Calculated properties

We ran revPBE+D3(BJ) on a (11-20) slab of Al2NP (space group P3m1) (8.7 Å thick) and found that its calculated smallest direct gap is 1.162 eV. We ran HSE06@PBE on monoclinic NaOH (space group P21/m) and found that its calculated smallest direct gap is 4.843 eV. We ran HSE06 on Pb3S2Se (space group P-3m1) and found that its calculated smallest direct gap is 0.909 eV. We ran PBE0@PBE on a sheet of BN (space group P-6m2) (1 layer) and found that its calculated smallest direct gap is 6.830 eV. Measurements on BN (hexagonal (h-BN), P63/mmc) find a smallest direct gap of 6.4 eV (film, 300 K, photocurrent spectroscopy). We ran HSE06 on a (100) slab of Ga2AlAs2Sb (space group I-4m2) (8.4 Å thick) and found that its calculated smallest direct gap is 1.520 eV. When a (0001) slab of ilmenite-type MgGeO3 (space group R-3) (18.6 Å thick) is calculated with HSE06@PBE, the calculated smallest direct gap is 5.396 eV. Experiment gives bulk MgGeO3 (Pbca) an optical gap of 5.68 eV (polycrystal, 295 K, diffuse reflectance). We ran vdW-DF-cx on a (100) slab of In4S5Se (space group C2) (19.5 Å thick) and found that its calculated smallest direct gap is 0.443 eV. When a (11-20) slab of MgZnO2 (space group P3m1) (4.9 Å thick) is calculated with HSE06@PBE, the calculated smallest direct gap is 3.981 eV. In the lab, MgZnO2 (alloy, P63mc) shows a band gap of 4.5 eV (film). We ran LDA on a (100) slab of ZrO2 (space group P42/nmc) (3.6 Å thick) and found that its calculated smallest direct gap is 3.582 eV. In experiments on ZrO2 (tetragonal, P42/nmc), the smallest direct gap is 5.87 eV (film, nanostructure, 5 nm layers in Al2O3 nanolaminate, Al2O3 absorption subtracted, optical transmission and reflection). When Pb2SSe (space group P4mm) is calculated with HSE06, the calculated smallest direct gap is 0.626 eV. In experiments on PbS0.5Se0.5 (alloy, Fm-3m), the band gap is 0.33 eV (300 K). We ran LAK on a (010) slab of SiO2 (space group Cc) (13.1 Å thick) and found that its calculated smallest direct gap is 2.273 eV. In the lab, bulk SiO2 (P42/mnm) shows an optical gap of 8.75 eV (single crystal, 290 K, optical absorption threshold). We ran PBE0@PBE on a (10-10) slab of Li4SrP2 (space group R-3m) (6.1 Å thick) and found that its calculated smallest direct gap is 1.346 eV. We ran HSE06@PBE on a (11-20) slab of CdHgBe2S4 (space group P3m1) (9.3 Å thick) and found that its calculated smallest direct gap is 2.558 eV. When a (11-20) slab of wurtzite ZnTe (8.7 Å thick) is calculated with rev-vdW-DF2, the calculated smallest direct gap is 1.876 eV. In the lab, ZnTe (P63mc) shows an optical gap of 3.13 eV (nanostructure, 1.5 nm, (11-20) face, UV-Vis absorption). We ran r2SCAN+D4 on the (11-20) surface of Li4AgCuSb2 (space group R3m) (4.6 Å film) and found that its calculated smallest direct gap is 0.565 eV. When a 2D sheet of CuInTe2 (space group P-4m2) (number of layers: 5) is calculated with HSE06, the calculated smallest direct gap is 0.887 eV. In the lab, bulk CuInTe2 (I-42d) shows a band gap of 0.96 eV. When a (110) slab of SiGe (space group Imm2) (slab thickness 6.9 Å, H-passivated) is calculated with r2SCAN, the calculated smallest direct gap is 2.219 eV. When a (010) slab of Sc2InN3 (space group Immm) (6.9 Å thick) is calculated with HSE06, the calculated smallest direct gap is 2.581 eV. When alpha-GeSe is calculated with LDA, the calculated smallest direct gap is 0.575 eV. Experiment gives it a smallest direct gap of 1.15 eV (single crystal, room-temperature absorption). When a 2D sheet of GeS2 (space group P42/nmc) (number of layers: 2) is calculated with HSE06@PBE, the calculated smallest direct gap is 2.545 eV. We ran GLLB-SC on orthorhombic CsPbBr3 (space group Pnma) and found that its calculated smallest direct gap is 4.954 eV. When AlGa3N4 (space group Cm) is calculated with HSEsol, the calculated smallest direct gap is 3.727 eV. Measurements on AlGa3N4 (alloy, P63mc) find a band gap of 3.95 eV (film, 106 nm, 300 K, spectroscopic ellipsometry). We ran HSE06@PBE on MoWSe4 (space group C2/m) and found that its calculated smallest direct gap is 1.660 eV. In experiments on MoWSe4 (alloy, P63/mmc), the smallest direct gap is 1.6 eV (80 K, reflectance). We ran HSE06 on a slab model of the (11-20) surface of CaAl2Si2 (thickness ~8 Å, Sr replacing the outermost Ca atoms) and found that its calculated smallest direct gap is 1.062 eV. We ran HSE06 on the (11-20) surface of AlBAsSb (space group R3m) (7.8 Å film) and found that its calculated smallest direct gap is 1.536 eV. We ran PBE+D3(BJ) on β-GaS (space group P63/mmc) and found that its calculated smallest direct gap is 1.649 eV. In the lab, GaS (P63/mmc) shows a smallest direct gap of 2.8 eV (298 K, approximate one-photon absorption edge). We ran r2SCAN on a 2D sheet of HfTiS4 (space group P2/m) (number of layers: 1) and found that its calculated smallest direct gap is 0.708 eV. When a (11-20) slab of In2PSb (space group R3m) (6.7 Å thick) is calculated with PBE, the calculated smallest direct gap is 0.689 eV. When Ga5P2As3 (space group R3m) is calculated with PBEsol+D3, the calculated smallest direct gap is 0.988 eV. In experiments on GaAs0.6P0.4 (alloy, F-43m), the band gap is 1.91 eV (300 K). When a (0001) slab of β-Ge3N4 (space group P63/m) (6.2 Å thick) is calculated with r2SCAN, the calculated smallest direct gap is 1.562 eV. When 15R-ZnS is calculated with PBEsol, the calculated smallest direct gap is 2.116 eV. In the lab, ZnS (zincblende, F-43m) shows a band gap of 3.7 eV (300 K). We ran HSE06 on ScAl3O6 (space group P-3m1) and found that its calculated smallest direct gap is 5.784 eV.